[DFT-PBEsol] Ta5MoC3N3 (P3m1), -1% uniaxial strain along [11-20]: unit-cell parameter a = 2.979 Å, length of lattice vector c = 16.44 Å, calculated density = 14.27 g/cm^3, average nearest-neighbour interatomic distance = 2.176 Å, minimum distance from Ta to its nearest neighbors = 2.167 Å, longest Ta bond length in the first coordination shell = 2.245 Å
[GFN1-xTB (tight binding)] ordered WS1.5Se0.5 (P3m1, trigonal): volume = 16.6 Å^3/atom
[vdW-DF] GaAl2P2Sb (Imm2, orthorhombic): reciprocal of the direction-averaged inverse hole effective mass = 0.201 m_e, Voigt–Reuss–Hill shear modulus = 38.84 GPa, Hill-averaged Young's modulus = 95.98 GPa
[revPBE] LiPt6Zn (P4/mmm, tetragonal): average DOS within approximately ±0.2 eV of the Fermi level = 0.689 states/eV per atom
[DFT-PBEsol] L12 YIn3: bulk elastic modulus = 64 GPa
[DFT (r2SCAN)] rock-salt NaCl (Fm-3m): formation energy = -2.09 eV atom⁻¹ [experiment: formation enthalpy -411.3 kJ/mol (cubic, 298 K)]
[AM05] wurtzite gallium monophosphide: computed direct band gap = 1.351 eV [experiment: GaP (P63mc): band gap 2.19 eV (nanostructure, film, 10 K, photoluminescence excitation)]
[SevenNet-l3i5 (machine-learned potential)] ordered Mg0.5Hg0.5Se (P3m1, trigonal), uniaxially strained by -1.5% along [1-100]: lowest optical phonon frequency at Γ (imaginary shown as negative) = 38.22 1/cm
[r²SCAN+rVV10] MgCdHgSe3 (P3m1, trigonal): bulk elastic modulus = 52 GPa
[PBE0@PBE] ZnCdSn2O6 (R3, rhombohedral), pressure: 10 GPa: computed energy gap = 3.95 eV
[rigid-ion Morse (force field)] cubic perovskite barium metatitanate, under biaxial strain of -1.2% in the (001) plane: elastic strain energy = 2.494 meV per atom, average in-plane stress (σ_xx + σ_yy)/2 (tensile > 0) = -2.644 GPa
[DFT-PBEsol] Ta3BiN4O4 (Cm, monoclinic): volume = 14.2 Å^3/atom
[DFT (LDA)] Cu2InAlO4 (P2/m): reciprocal of the direction-averaged inverse hole effective mass = 1.085 m_e
[DFT (r2SCAN)] MnP-type platinum monogermanide, (001)-plane biaxial strain: +1.6%, cell clamped out of plane: average DOS within approximately ±0.2 eV of the Fermi level = 0.240 states/eV per atom, elastic strain energy = 8.783 meV per atom, average in-plane stress (σ_xx + σ_yy)/2 (tensile > 0) = 5.309 GPa
[MACE-MPA-0+D3(BJ) (machine-learned potential)] ordered In0.5Al0.5Bi (F-43m, cubic): Voigt–Reuss–Hill shear modulus = 9.14 GPa, Hill-averaged Young's modulus = 25.53 GPa, elastic modulus C11 = 48.01 GPa, elastic modulus C12 = 37.86 GPa, elastic modulus C44 = 13.54 GPa, Poisson's ratio ν_H in the Hill approximation = 0.397
[DFT-PBEsol] Hf2ZrNbO8 (Pmm2): formation energy = -3.28 eV atom⁻¹
[hybrid DFT (HSE06)] zinc-blende Si0.5Ge0.5, pressure: 4 GPa: computed direct band gap = 3.301 eV
[PBE+D3(BJ)] BiSbSe2Te, sheet, +1% uniaxial strain along a shortest lattice vector: IP = 5.57 eV
[PBE+D3(BJ)] 2H-stannic sulfide: volume = 22.6 Å^3/atom
[HSE06@PBE] PbAl2HfO6 (R32, rhombohedral): computed direct band gap = 4.588 eV
[DFT-PBEsol] spinel CdSc2S4: volume = 21.8 Å^3/atom
[PBE+U] Ba2CoP2O8 (C2/m): total magnetic moment per atom = 0.00 μB/atom
[DFT-PBEsol] Pb2SnTiO6 (P4mm), +2% biaxial strain in the (001) plane: ε_⊥ (normal to the (001) plane) = -2.150 %
[DFT-PBEsol] AlGaCdS4, sheet, on the lattice of AlGaMgS4: computed energy gap = 0.00 eV
[DFT (r2SCAN)] Hf2ZrTiO8 (C222, orthorhombic), uniaxially strained by +0.8% along [001]: volume = 13.4 Å^3/atom
[DFT (r2SCAN)] Cd4Zn2SSe5 (P3m1, trigonal), under biaxial strain of -1.5% in the (0001) plane: reciprocal of the direction-averaged inverse hole effective mass = 0.353 m_e, elastic strain energy = 4.018 meV per atom, average in-plane stress (σ_xx + σ_yy)/2 (tensile > 0) = -1.490 GPa
[DFT-PBEsol] cubic perovskite CaMoO3, with the lattice vectors of SrMoO3 (remark: without LO-TO splitting): highest-frequency Γ mode without LO–TO splitting = 630 1/cm
[rSCAN] Tb3Al (Pm-3m, cubic): average DOS within approximately ±0.2 eV of the Fermi level = 0.786 states/eV per atom, Fermi velocity averaged over the Fermi surface = 2.250 10⁵ m/s, spin polarization near E_F = 7.24 %, max. atomic spin moment m_s = 6.093 μ_B
[DFT (r2SCAN)] NbN (Fm-3m), on the lattice of ZrN: average DOS within approximately ±0.2 eV of the Fermi level = 0.526 states/eV per atom, Fermi velocity averaged over the Fermi surface = 7.743 10⁵ m/s
[DFT (LDA)] ordered Ge0.9Si0.1 (I-4m2, tetragonal), shear strain of +2.25% between the [001] and [110] directions: elastic strain energy = 2.271 meV per atom, shear stress = 1.464 GPa
[DFT-PBE] Al4P2AsSb (Pmm2, orthorhombic), uniaxially strained by +1.5% along [100] (remark: doubtful): static ε_r = 11.8
[MACE-MPA-0 (machine-learned potential)] AuB3O6 (C2, monoclinic): formation energy = -1.86 eV atom⁻¹